Simulation summary

## ZnCd2MgO4 in P3m1, #156
DFT (PBEsol) results
lattice parameter along the a axis: 3.391 Å
unit cell dimension c: 11.20 Å
ρ: 5.632 g/cm^3
mean nearest-neighbour (NN) spacing: 2.040 Å

## Pd2As in Cmc21, #36, (001) plane strained biaxially by +1.5%, remaining dimensions unchanged
r2SCAN meta-GGA results
density of electronic states g(E) within roughly 0.4 eV on either side of the Fermi level: 0.369 states/eV per atom
strain energy per atom: 5.091 meV atom⁻¹
mean biaxial stress (tension positive): 3.459 GPa

## FeCl2 in C2/m, #12, uniaxial strain ε = +0.5% along [010]
rev-vdW-DF2 results
remark: not the ground state
magnetic moment: 0.00 μB per atom
measured: unstrained FeCl2 (R-3m): saturation moment per atom 1.467 μB (single crystal, in a saturating field, 4.2 K, saturation magnetisation above the metamagnetic transition)

## HgPb3S4 in R-3m, #166
r2SCAN meta-GGA results
remark: doubtful: it includes the strain energy of another functional's geometry
formation enthalpy: -0.50 eV atom⁻¹